Simulation summary

CuAl2-type AuPb2 by PBE+D3(BJ) -> cell volume per atom 25.6 A^3/atom; vs experiment: volume = 25.13 Å³/atom (diffraction)
Eu2Os3Ga10 (space group P4/mbm) by PBE+U -> calculated lowest unoccupied minus highest occupied band energy on the Brillouin-zone sampling grid (can exceed the band gap, 0 if smaller than 0.1 eV) 0.00 eV
ScAlO3 (space group R-3c), at 20 GPa by PBEsol -> electron band mass 2.00 m_0
ZnCa2O2Cl2 (space group I4/mmm) by PBEsol -> harmonic average of the effective mass of holes over crystal directions 0.701 m_0
GaN, biaxially strained by +1.5% in the (0001) plane by PBE -> static dielectric constant 11.4; vs experiment: unstrained GaN (2H, P63mc): static permittivity = 8.9
AlNaTe2 (space group I4/mcm), biaxially strained by -0.5% in the (001) plane by PBEsol -> cell parameter a 8.079 angstrom, length of lattice vector c 6.788 angstrom, theoretical density 4.574 g/cm3, mean nearest-neighbour (NN) spacing 2.834 angstrom, shortest center-to-vertex distance in the Te coordination polyhedron 2.647 angstrom, d_max from Te to its first coordination shell 2.647 angstrom; vs experiment: unstrained AlNaTe2 (I4/mcm): a = 8.31 Å
ordered Mg0.5Zn0.5Se (space group Cm), biaxially strained by +1.6% in the (100) plane by r2SCAN -> cell parameter a 7.013 angstrom, b 12.52 angstrom, length of lattice vector c 6.801 angstrom, theoretical density 4.132 g/cm3, mean nearest-neighbour (NN) spacing 2.494 angstrom, shortest center-to-vertex distance in the Zn coordination polyhedron 2.458 angstrom
ordered Sn0.5Ge0.5Bi2Te4, freestanding sheet, in-plane uniaxial ε = +3%, ⊥ shortest lattice translation by GLLB-SC -> harmonic average of the effective mass of holes over crystal directions 0.399 m_0